DFT results

orthorhombic ordered Sn0.5Ge0.25Si0.25O2 in Cmmm, -1.5% (010) biaxial strain by PBEsol → strain energy 10.74 meV atom⁻¹, average of the two in-plane principal stresses (tension taken as positive) -10.91 GPa
4H-ZnS in P63mc, +0.8% (10-10) biaxial strain by rSCAN → calculated VBM–CBM gap 2.72 eV [measured: unstrained ZnS (4H, P63mc): band gap 3.85 eV]
nitratine (NaNO3) in R-3c, +1.5% (11-20) biaxial strain, out-of-plane dimension fixed by PBE → average distance from each atom to its closest neighbor 1.507 Å, shortest N–neighbor distance in the first coordination shell 1.269 Å, longest N bond length in the first coordination shell 1.269 Å
rhombohedral NbScC2 in R-3m, -2% (11-20) biaxial strain by PBEsol → average DOS within approximately ±0.2 eV of the Fermi level 0.158 states/eV per atom, mean Fermi velocity ⟨vF⟩ 5.257 10⁵ m/s, strain energy 15.70 meV atom⁻¹, average of the two in-plane principal stresses (tension taken as positive) -11.13 GPa
rhombohedral NbLiO3 in R3c, initial symmetry R3c by vdW-DF-cx → calculated VBM–CBM gap 3.34 eV [measured: optical gap 3.72 eV (single crystal, undoped)]
monoclinic ordered Si1.5Ge0.5C in Cm by r2SCAN → average DOS within approximately ±0.4 eV of the Fermi level 0.138 states/eV per atom
Bi3SbTe6, sheet, +0.8% biaxial strain in its plane by LDA → strain energy 1.036 meV atom⁻¹, mean normal membrane stress (tension positive) 0.630 N/m
tetragonal RbCs2F3 in I4/mmm by SevenNet-l3i5 (machine-learned potential) (remark: without LO-TO splitting) → highest optical phonon frequency at Γ 190 1/cm
monoclinic Ga2Y3N5 in C2/m by PET-MAD-S 1.6 (machine-learned potential) (remark: without LO-TO splitting) → highest optical phonon frequency at Γ 655 1/cm
orthorhombic InB2P3 in Imm2 by MACE-MPA-0 (machine-learned potential) → cell volume per atom 15.3 A^3/atom
trigonal CoIrRu in P3m1, at p = 12 GPa by PBEsol → average DOS within approximately ±0.4 eV of the Fermi level 1.168 states/eV per atom, largest local spin magnetic moment μ_spin 1.183 Bohr magnetons
NiSe, two-dimensional (2D) nanosheet by PBE+SOC → average DOS within approximately ±0.2 eV of the Fermi level 1.290 states/eV per atom
MoCoSi in F-43m by PBEsol → cell volume per atom 13.8 A^3/atom
cubic perovskite TiBaO3, +2.4% (001) biaxial strain, out-of-plane dimension fixed by PBE → CBM effective mass 0.64 m0 [measured: unstrained TiBaO3 (phase not stated): electron mass 10 m_e (smallest effective mass, slightly oxygen-deficient)]
Zn2SiO4 phase II, uniaxial strain ε = +1.2% along [001] by PBE → cell volume per atom 11.7 A^3/atom [measured: unstrained Zn2SiO4 (R-3): volume 12.52 Å³/atom (diffraction)]
tetragonal PtS in P42/mmc by WC (remark: without LO-TO splitting) → highest optical phonon frequency at Γ 483 1/cm
rhombohedral NbZrBSi in R3m by PET-OMat-S (machine-learned potential) → C44 112.2 GPa, ν (Hill average) 0.294, polycrystalline longitudinal sound velocity 6.551 km/s, polycrystalline shear wave velocity 3.537 km/s, θD^el 469.2 K
tetragonal ZrNbBa2O6 in P4/mmm by AM05 (remark: doubtful: it includes the strain energy of another functional's geometry) → E_f -3.03 eV/atom
CsRu2O6 in Fd-3m by PBEsol → cell volume per atom 14.2 A^3/atom
rhombohedral InCdScO4 in R3m, at p = 7.5 GPa by PBEsol → lattice parameter a 3.398 Å, c-axis lattice parameter 27.32 Å, density 6.132 g/cm³, average distance from each atom to its closest neighbor 2.070 Å
monoclinic NbTaTiN3 in C2 by r2SCAN → average DOS within approximately ±0.4 eV of the Fermi level 0.397 states/eV per atom
monoclinic NbVSe4 in P21/c, without spin polarization by PBEsol → lattice parameter a 6.495 Å, b lattice parameter 6.373 Å, c-axis lattice parameter 6.491 Å, density 6.441 g/cm³, average distance from each atom to its closest neighbor 2.468 Å
hexagonal LuYO3 in P63/mmc, uniaxial strain ε = -3.6% along [0001] by MACE-MPA-0 (machine-learned potential) → strain energy 10.38 meV atom⁻¹, uniaxial tensile stress (negative in compression) -6.190 GPa
monoclinic Ga6ZnSiN8 in Pm, at p = 6 GPa by PBEsol+D3 → calculated VBM–CBM gap 1.81 eV